Calculated properties

When Ce2AgO2S2 (space group P-3m1, trigonal) is calculated with r²SCAN, the V_zz(Ag) is -20.1 ×10²¹ V/m², the electric field gradient asymmetry η at the silver nucleus is 0.00, the V_zz(O) is -1.27 ×10²¹ V/m², the electric field gradient asymmetry η at the oxygen nucleus is 0.00, the magnitude of the O quadrupole coupling constant is 0.787 MHz and the highest zero-field quadrupole resonance frequency of the O nuclei is 0.236 MHz.
When NiCr3O6 (space group R3, rhombohedral) is calculated with r2SCAN+U, the ratio of bulk modulus to shear modulus is 2.32, the compressional wave velocity is 8.17 km/s, the shear sound velocity is 4.27 km/s, the average sound velocity is 4.78 km/s, the Debye temperature (Θ_D) is 669 K and the theoretical minimum κ_L is 2.1 W/(m K).
We ran r2SCAN+rVV10 on La4SiAsTe2 (space group P2/m) and found that its reflectance at 450 nm is 33 %, its reflectance at 550 nm is 30 %, its reflectance at 633 nm is 27 % and its reflectance at 650 nm is 27 %.
When Mn14FeGa (space group Cmmm, orthorhombic) is calculated with r²SCAN, the ΔE_f is -0.01 eV/atom.
When La2Cu5Al5 (space group Pmmm) is calculated with r²SCAN, the absorptive part of the interband relative permittivity at 0.5 eV is 33, the absorptive part of the interband relative permittivity at 0.75 eV is 20, the absorptive part of the interband relative permittivity at 1 eV is 19, the absorptive part of the interband relative permittivity at 1.25 eV is 23, the absorptive part of the interband relative permittivity at 1.5 eV is 28 and the absorptive part of the interband relative permittivity at 2 eV is 23.
When Ba5Pd2Bi (space group I4/mcm, tetragonal) is calculated with r²SCAN, the Pd–Pd nearest-neighbor distance is 3.11 Å, the d_NN(Ba–Pd) is 3.35 Å and the d_NN(Ba–Bi) is 3.75 Å.
We ran r²SCAN on La4MgAg (space group P4/mmm) and found that its average volume of lanthanum atoms by Bader partitioning is 33.1 Å^3, its average volume of magnesium atoms by Bader partitioning is 30.1 Å^3 and its average volume of silver atoms by Bader partitioning is 32.5 Å^3.
We ran r²SCAN on Sc4W2Si3C3 (space group C2/c, monoclinic) and found that its d_NN(W–C) is 2.07 Å, its d_NN(Sc–C) is 2.28 Å and its Si–Si nearest-neighbor distance is 2.49 Å.
We ran r²SCAN on Cd7P10 (space group Fdd2, orthorhombic) and found that its electron effective mass along c is 0.21 m_0, its electron effective mass along b is 0.50 m_0 and its effective mass of electrons along the crystallographic a axis is 1.1 m_0.
When C20H14CuO10 (space group P-1, triclinic) is calculated with r2SCAN+rVV10, the density of states effective mass for electrons is 8.5 m_0, the N_C (300 K) is 6.2e+20 cm⁻³, the energy separation to the next conduction band of the same spin is 0.34 eV, the energy of the opposite-spin conduction band minimum above the CBM is 0.42 eV, the m_h is 40 m_0 and the density-of-states mass m_d* for holes is 8.7 m_0.
When SrPd3Pt2 (space group P6/mmm, hexagonal) is calculated with r²SCAN, the absorptive part of the interband relative permittivity at 0.5 eV is 64, the absorptive part of the interband relative permittivity at 0.75 eV is 49, the absorptive part of the interband relative permittivity at 1 eV is 37, the absorptive part of the interband relative permittivity at 1.25 eV is 32, the absorptive part of the interband relative permittivity at 1.5 eV is 30 and the absorptive part of the interband relative permittivity at 2 eV is 19.
When CaMg2Pd2Sn2 (space group R-3m, rhombohedral) is calculated with r²SCAN, the worst-axis ρ_0λ is 43.0 ×10⁻¹⁶ Ω m².
When CsTlGeOS2 (space group C2/m, monoclinic) is calculated with r2SCAN+rVV10, the E above hull is 21 meV per atom, the crystal binding energy relative to isolated atoms is 3.84 eV/atom, the calculated density is 4.94 g/cm3 and the spin-orbit-corrected formation energy per atom is -1.118 eV/atom.
When Cs2KUBr6 (space group Fm-3m, cubic) is calculated with r2SCAN+U, the highest zero-field quadrupole resonance frequency of the Br nuclei is 16.0 MHz.
We ran r2SCAN+rVV10 on Cs2HgTeBr6 (space group Fm-3m) and found that its V_zz(Cs) is 0.00 ×10²¹ V/m², its V_zz(Hg) is 0.00 ×10²¹ V/m², its V_zz(Te) is 0.00 ×10²¹ V/m², its V_zz(Br) is 38.5 ×10²¹ V/m², its electric field gradient asymmetry η at the bromine nucleus is 0.00 and its magnitude of the Br quadrupole coupling constant is 288 MHz.
We ran r²SCAN on MgWB4 (space group P6/mmm, hexagonal) and found that its reflection dip wavelength λ_dip is 480 nm and its reflectance at the local minimum of the reflection spectrum is 40 %.
When FeBr2 (space group Ibam) is calculated with r2SCAN+U+rVV10, the average volume per atom is 29.2 Å3/atom. As measured, FeBr2 (P-3m1) has a volume of 25.63 Å³/atom (293 K, diffraction).
We ran r²SCAN on Nb10Ge6C (space group P-31m, trigonal) and found that its Nb 4d partial density of states at the Fermi level per eV per Nb atom is 0.80, its Ge 4s partial density of states at the Fermi level per eV per Ge atom is 0.012, its Ge 4p partial density of states at the Fermi level per eV per Ge atom is 0.11 and its C 2p partial density of states at the Fermi level per eV per C atom is 0.062.
When V3Ir5 (space group Cmmm, orthorhombic) is calculated with r²SCAN, the density of states at the Fermi energy is 0.56 per eV per atom.
We ran r²SCAN on BaPt3Ge2 (space group C2/m) and found that its spectral width of the hyperbolic regime is 0.00 eV and its ⟨ε_2^inter⟩ (800–2500 nm) is 40.
When ScHfSb (space group P4/nmm, tetragonal) is calculated with r²SCAN, the ΔE_f is -0.76 eV/atom.
We ran r²SCAN on Na2Y2SnS6 (space group C2/m) and found that its hole mass along the b-axis is 0.86 m_0, its effective mass of holes at 7° to the bc-plane normal is 2.0 m_0 and its m_h at 7° to [001] is 2.7 m_0.
We ran r²SCAN on Hf2PdZn6 (space group P-3m1, trigonal) and found that its hafnium 5d occupation number per atom is 3.6, its occupied Hf 5d band centre relative to E_F is -1.96 eV, its palladium 4d occupation number per atom is 9.4, its occupied Pd 4d band centre relative to E_F is -3.65 eV, its zinc 3d occupation number per atom is 9.9 and its occupied Zn 3d band centre relative to E_F is -7.59 eV.
When Na2ScOsO6 (space group C2/m) is calculated with r²SCAN, the magnitude of the spin contribution to the osmium magnetic moment in the presence of SOC is 0.16 Bohr magnetons.
We ran r²SCAN on V4SiSe4S4 (space group F-43m, cubic) and found that its G is 40.4 GPa, its modulus of elasticity is 97.2 GPa, its Poisson's ratio σ is 0.20, its calculated density is 4.39 g/cm3, its bulk modulus B is 54.7 GPa and its universal anisotropy factor A_U is 0.16.
We ran r2SCAN+rVV10 shifted to the HSE06 gap on C18H32N4O4 (space group P-1) and found that its lowest photon energy with direct absorption coefficient α_dir ≥ 1 μm⁻¹ is 6.13 eV, its calculated onset–gap separation (E_onset − E_gap) is 0.15 eV, its lowest photon energy with direct absorption coefficient α_dir ≥ 10 μm⁻¹ is 6.28 eV, its α at 589 nm (direct transitions only) is 0.00 per μm and its photovoltaic efficiency limit of a 0.5 μm film from direct optical transitions is 0.0 %.
When Y7Ir3 (space group P6_3mc, hexagonal) is calculated with r²SCAN, the calculated VBM–CBM gap is 0.00 eV.
We ran r²SCAN on HfPdAs2 (space group P4/nmm, tetragonal) and found that its lightness in the CIE L*a*b* color space is 79, its CIELAB a* (+ red, − green) is 4, its colour coordinate b* is 2 and its CIE 1976 a,b chroma is 5.
When RbInThCl6 (space group P-31c) is calculated with r2SCAN+rVV10, the average volume of rubidium atoms by Bader partitioning is 29.1 Å^3, the average volume of indium atoms by Bader partitioning is 32.7 Å^3, the average volume of thorium atoms by Bader partitioning is 20.2 Å^3 and the average volume of chlorine atoms by Bader partitioning is 36.0 Å^3.
We ran r2SCAN+rVV10 on Ba2CaAg3Sb4 (space group P-4m2, tetragonal) and found that its bulk modulus K is 51 GPa.
We ran r2SCAN+U+rVV10 on AgNiBr4 (space group P2/m, monoclinic) and found that its magnetization is 0.23 T and its degree of spin polarisation at the Fermi energy is -87 %.
When Li2AgPaSe4 (space group P2/m, monoclinic) is calculated with r²SCAN, the average volume of lithium atoms by Bader partitioning is 4.0 Å^3, the average volume of silver atoms by Bader partitioning is 19.2 Å^3, the average volume of protactinium atoms by Bader partitioning is 19.9 Å^3 and the average volume of selenium atoms by Bader partitioning is 33.0 Å^3.